| formula | symmetry | case | experiment | method | remark | result |
|---|---|---|---|---|---|---|
| RhMgB | Pnma | - | - | r2SCAN | - | lowest principal value of ρe-ph at 300 K from the r2SCAN functional 22.24 uOhm cm; ratio of the largest to the smallest principal resistivity calculated with r2SCAN 1.85; phonon-limited resistivity at 77 K from the Ziman formula (r2SCAN) 3.65 uOhm cm; temperature coefficient of resistivity (TCR) due to electron-phonon scattering at 300 K 0.407 % per K; electron transport lifetime τtr at 300 K (Drude model, r2SCAN) 10.2 fs; unscreened plasma frequency ωp from the r²SCAN functional 4.11 eV |
| MoGeAs | C2/m | temperature: 300 | - | Boltzmann equation in the hybrid HSE06 | without scattering by electrons; metallic, and in good metals electrons carry most of the heat; the lattice part leaves out scattering by electrons, so may be too high | directionally averaged HSE06 κL at 300 K 17.7 W m⁻¹ K⁻¹; κL along the lowest-κ direction at 300 K (HSE06, BTE) 14.82 W m⁻¹ K⁻¹; lattice thermal conductivity anisotropy ratio κ_max/κ_min at 300 K (BTE, HSE06) 1.29 |
| In2Lu2Ba3O9 | R3 | temperature: 300 | - | HSE06 | - | HSE06 κph(300 K) along the crystallographic c axis from the Peierls–Boltzmann equation 1.66 W m⁻¹ K⁻¹ |
| TaSi | Pnma | - | - | r2SCAN | - | Δω = ω(compressed) − ω0 of the highest Raman-active mode at 1% linear compression 25.7 1/cm |
| Al9Ga6ZrLi4 | R-3m | - | - | r2SCAN | - | ratio of the second-largest to the largest principal plasma energy 1; solar absorption efficiency of a flat surface 23 %; T_vis (daylight, 10 nm thick film) 11 %; localised surface plasmon Q factor (−ε1/ε2) for 532 nm light 0.80; reflectance at 532 nm 75 %; difference in %R between polarizations (λ = 532 nm) 0 points |
| Be4GeO6 | P3 | carriers: electrons | - | PBEsol, with the gap widened to HSE06's | - | electronic dielectric constant with a scissor shift to the HSE06 band gap 2.9; static dielectric constant ε0 with a scissor correction to the HSE06 gap 7.7 |
| wolframite-type NbGaO4 | - | - | NbGaO4 (C2): volume 12.59 Å³/atom (diffraction) | r2SCAN | - | volume per atom 10.6 Å³/atom |
| Bi5Sn2In5 | C2/m | - | - | r2SCAN+rVV10 | - | mass per unit volume 8.91 g cm⁻³; energy relative to competing phases 120 meV atom⁻¹; cohesive energy Ec 2.65 eV per atom; DOS at EF 0.52 per eV per atom |
| NiAs-type MgSe | - | (10-10) face | - | r2SCAN | - | surface energy 0.69 J/m² |
| InTi2N MAX phase | - | - | - | r2SCAN, from the Fermi surface | - | ⟨ħω_p⟩ 3.33 eV |
| UInBa2S6 | P21/c | - | - | r2SCAN | without LO-TO splitting | highest Γ-point phonon frequency 381 1/cm |
| Co4PtGa5 | R-3m | (0001) surface | - | r2SCAN | - | surface energy 1.27 J/m² |
| SnAs | C2/m | - | - | HSE06 | - | calculated min. direct gap 0.61 eV; mass per unit volume 5.56 g cm⁻³; energy relative to competing phases -25 meV atom⁻¹ |
| kyanite (Al2SiO5) | P-1 | (001) surface | - | r2SCAN | - | IP 7.46 eV |
| In2S | P-3m1 | - | - | PBEsol | - | ΔHf -0.28 eV per atom |
| Al4ZnMgS8 | F-43m | temperature: 300 | - | r2SCAN | - | c-axis lattice thermal conductivity at 300 K from the Boltzmann transport equation with r2SCAN 9.73 W m⁻¹ K⁻¹ |